Calculated properties

## In1 Sb1 (Immm)
DFT (LDA) results
density of states within about 0.2 eV of the Fermi level: 0.390 states/eV per atom
mean Fermi velocity: 12.46 10⁵ m/s

## Al2 As1 In1 P2 (Imm2)
PET-OMAD-S (machine-learned potential) results
formation energy: -0.40 eV/atom

## Al1 As2 In2 Sb1 (Imm2), -1.2% (010) biaxial strain
DFT-PBEsol results
lattice constant a: 4.248 Å
lattice constant b: 4.369 Å
lattice constant c: 18.06 Å
density: 5.235 g/cm³
mean distance to the nearest neighbour: 2.582 Å
shortest distance from Sb to its first shell of neighbours: 2.638 Å

## Fe1 Ni2 (I4/mmm), +0.8% (001) biaxial strain
EAM (force field) results
volume: 10.5 Å³/atom

## Fe1 Pd1 (P63/mmc)
DFT-PBE results
lattice constant a: 2.719 Å
lattice constant c: 8.694 Å
density: 9.680 g/cm³
mean distance to the nearest neighbour: 2.681 Å

## Br4 Si1 (P-43m)
r2SCAN+D3(BJ) results
remark: doubtful
volume: 35.4 Å³/atom
experimental value: Br4 Si1 (P21/c): volume 33.91 Å³/atom (147 K, diffraction)

## Pb2SnSe2Te (I4mm)
DFT-PBE results
remark: doubtful: the gap is so narrow that the bands may be inverted
electron effective mass: 0.17 m_e

## Cd1 Cl6 Pt1 (R-3m)
DFT-PBE results
remark: doubtful: it includes the strain energy of another functional's geometry
formation energy: -0.73 eV/atom